optB88-vdW predicts that tetragonal ScCoC₂ (space group P4/nmm, tetragonal) has an average DOS within approximately ±0.2 eV of the Fermi level of 0.173 states/eV per atom.

PET-MAD-S 1.6 (machine-learned potential) gives orthorhombic FrPtH₂ (space group Cmcm, orthorhombic) (remark: without LO-TO splitting) a top zone-centre optical mode of 1625 1/cm.

DFT-r2SCAN predicts that tetragonal Ti₃WZn₂ (space group P4/mmm, tetragonal) has a volume per atom of 15.6 Å3/atom.

DFT-PBEsol gives hexagonal HfAgZn (space group P6̄m2, hexagonal) (remark: without LO-TO splitting) a top zone-centre optical mode of 204 1/cm.

vdW-DF-cx gives triclinic Na₂LiInBr₂Cl₄ (space group P1, triclinic) (remark: doubtful: it includes the strain energy of another functional's geometry) a ΔH_mix relative to Na₂LiInBr₆ (R3) and Na₂LiInCl₆ (R3) of -0.004 meV/atom.

DFT-PBEsol predicts that triclinic ZnCuP₂O₇ (space group P1, triclinic) has a volume per atom of 11.1 Å3/atom.

DFT-PBEsol predicts that rhombohedral BAl₄AsSb₄ (space group R3m, rhombohedral) has a volume per atom of 26.1 Å3/atom.

N12 predicts that tetragonal IrPd (space group P4/mmm, tetragonal) has a bulk elastic modulus of 268 GPa.

mBEEF predicts that orthorhombic Sn₂GeSi (space group Pmm2, orthorhombic) (pressurized to 0.5 GPa) has a calculated E_g of 0.00 eV.

DFT-PBEsol predicts that orthorhombic CdHg₄Se₃Te₂ (space group Imm2, orthorhombic) has a min. optical phonon freq. at Γ (imag. as negative) of 16.53 1/cm.

DFT-PBEsol gives orthorhombic SrCuZn₂In (space group Imm2, orthorhombic) (lattice parameters set to SrAgZn₂In values) a λ of 0.602 and a mean free path l_e of conduction electrons at room temperature of 5.971 nm.

DFT-HSE06 gives tetragonal Cs₄OCl₂ (space group I4/mmm, tetragonal) a calculated E_g of 1.67 eV.

DFT-r2SCAN gives monoclinic Zr₂Co₂NiIr (space group C2/m, monoclinic) a ΔH_f of -0.42 eV atom⁻¹.

DFT-r2SCAN gives tetragonal Sc₂Zr₂CoNiZn₂ (space group I4mm, tetragonal) (pressurized to 2 GPa) a min. optical phonon freq. at Γ (imag. as negative) of 79.42 1/cm.

Experiment gives unstrained ZnTe (F-43m) a band gap of 2.26 eV. PBEsol+D3(BJ) gives ZnTe (space group F-43m) (+2.4% uniaxial strain along [001], other dimensions held) a calculated direct gap E_g,dir of 1.438 eV.

r2SCAN+D3(BJ) gives monoclinic titanium tritelluride (space group P2₁/m, monoclinic) (pressurized to 2 GPa) an a-axis lattice constant of 5.809 Å, a lattice parameter b of 3.685 Å, a length of lattice vector c of 9.739 Å, a density of 6.935 g/cm3, a mean NN distance of 2.801 Å and a distance from titanium to the closest atom in its first coordination shell of 2.796 Å.

Hartree-Fock predicts that trigonal K₂AgIrCl₆ (space group P3̄m1, trigonal) has a min. optical phonon freq. at Γ (imag. as negative) of -48.00 1/cm.

DFT-HSE06 gives Sr2SiF8 (space group C2/m) (+3% uniaxial strain along [001]) a calculated E_g of 8.79 eV.

DFT-PBEsol gives tetragonal CaMgPd₂Zn (space group I4̄m2, tetragonal) a ρλ along the c-axis of 13.36 10⁻¹⁶ Ω m².

MS2 gives Ag2GeSTe2 (space group Cmc21) (remark: doubtful: the gap is so narrow that the bands may be crossed or inverted) a calculated direct gap E_g,dir of 0.341 eV.

DFT-r2SCAN predicts that monoclinic Ba₂Cu₃Al (space group Cm, monoclinic) has a calculated E_g of 0.00 eV.

DFT (LDA) predicts that PbAs2Te4 (space group R-3m) has a ΔH_f of -0.09 eV atom⁻¹.

DFT (LDA) predicts that orthorhombic W₂IrRh (space group Cmmm, orthorhombic) (remark: doubtful) has a Fermi velocity averaged over the Fermi surface of 6.659 10⁵ m/s.

DFT-HSE06 gives trigonal lanthanum yttrium oxide (space group P3̄m1, trigonal) (+2% uniaxial deformation along [0001], cell otherwise fixed) a calculated direct gap E_g,dir of 5.527 eV.